{"compound": "tetragonal BaYMn4P4", "space_group": "P4/mmm", "system": "3 GPa", "method": "r²SCAN", "a [Å]": 3.738, "unit-cell parameter c [Å]": 11.58, "crystal density [g/cc]": 5.847, "average distance from each atom to its closest neighbor [Å]": 2.449}
{"compound": "hexagonal SrTa4O11", "space_group": "P6322", "system": "12 GPa", "method": "HSE", "a [Å]": 6.118, "unit-cell parameter c [Å]": 12.16, "crystal density [g/cc]": 8.321, "average distance from each atom to its closest neighbor [Å]": 1.986, "d_min(O–first shell) [Å]": 1.936, "longest O–neighbour distance in the first coordination sphere [Å]": 2.013, "expt.": "SrTa4O11 (P6322) at ambient pressure: a = 6.254, c = 12.332 Å (295 K, diffraction)"}
{"compound": "tetragonal Ti2Rh", "space_group": "I4/mmm", "system": "uniaxially strained by +3% along [001]", "method": "r²SCAN", "a [Å]": 3.023, "unit-cell parameter c [Å]": 10.11, "crystal density [g/cc]": 7.143, "average distance from each atom to its closest neighbor [Å]": 2.686, "d_min(Rh–first shell) [Å]": 2.686, "longest Rh–neighbour distance in the first coordination sphere [Å]": 2.686, "expt.": "unstrained Ti2Rh (MoSi2 type, I4/mmm): a = 3.06, c = 9.81 Å (alloy with 30 at.% Rh); unstrained Ti2Rh (phase not stated): density 6.76 g/cm³"}
{"compound": "hexagonal TlPbGeO3F", "space_group": "P-6m2", "method": "HSE", "a [Å]": 5.902, "unit-cell parameter c [Å]": 4.713, "crystal density [g/cc]": 6.438, "average distance from each atom to its closest neighbor [Å]": 2.053, "d_min(Pb–first shell) [Å]": 2.357, "longest Pb–neighbour distance in the first coordination sphere [Å]": 2.357}
{"compound": "trigonal Cs2TaBr6", "space_group": "P-3m1", "method": "r²SCAN", "a [Å]": 7.580, "unit-cell parameter c [Å]": 6.364, "crystal density [g/cc]": 4.856, "average distance from each atom to its closest neighbor [Å]": 2.842}
{"compound": "triclinic C24H12Cl4N4O2S8", "space_group": "P-1", "system": "0.5 GPa", "method": "r2SCAN+D3(BJ)", "a [Å]": 3.642, "cell length b [Å]": 11.91, "unit-cell parameter c [Å]": 15.60, "crystal density [g/cc]": 1.971, "average distance from each atom to its closest neighbor [Å]": 1.304, "d_min(O–first shell) [Å]": 1.254, "expt.": "C24H12Cl4N4O2S8 (P-1): a = 3.757, b = 12.243, c = 15.804 Å (293.1 K, X-ray diffraction, on the paper's own axes)"}
{"compound": "LaFCl2", "space_group": "R3m", "system": "+0.5% uniaxial strain along [1-100]", "method": "HSE06+D3", "a [Å]": 4.173, "unit-cell parameter c [Å]": 19.58, "crystal density [g/cc]": 3.873, "average distance from each atom to its closest neighbor [Å]": 2.690, "d_min(Cl–first shell) [Å]": 2.978, "longest Cl–neighbour distance in the first coordination sphere [Å]": 2.997}
{"compound": "orthorhombic ordered Hf0.5Zr0.5V3Ge2", "space_group": "Amm2", "method": "r²SCAN", "a [Å]": 5.124, "cell length b [Å]": 5.119, "unit-cell parameter c [Å]": 14.06, "crystal density [g/cc]": 7.796, "average distance from each atom to its closest neighbor [Å]": 2.591, "d_min(V–first shell) [Å]": 2.554}